compound & space group & system & observed & functional & remark & top optical phonon [cm⁻¹] \\
\hline
tetragonal Y$_4$ZnSi$_3$ & P4/mmm, tetragonal & - & - & PET-OMat-S (machine-learned potential) & without LO-TO splitting & 279 \\
orthorhombic MgGe$_2$S$_2$Se & Immm, orthorhombic & - & - & DFT-PBEsol & without LO-TO splitting & 241 \\
tetragonal Mg$_4$Ag$_3$In & P4/mmm, tetragonal & - & - & DFT-PBEsol & without LO-TO splitting & 256 \\
MgZn3Te4 & P-43m & - & - & DFT-r2SCAN & without LO-TO splitting & 267 \\
InGa3PSb3 & Amm2 & - & - & DFT-PBEsol & without LO-TO splitting & 286 \\
orthorhombic barium titanium oxide & - & - & highest zone-centre phonon = 532 cm⁻¹ (Raman scattering) & DFT-PBEsol & without LO-TO splitting & 518 \\
cubic Ag$_7$Al & Fm$\bar{3}$m, cubic & - & - & GFN1-xTB (tight binding) & without LO-TO splitting & 177 \\
Pb3SnSe4 & R-3m & -2% biaxial strain in the (0001) plane & - & DFT-r2SCAN & without LO-TO splitting & 162 \\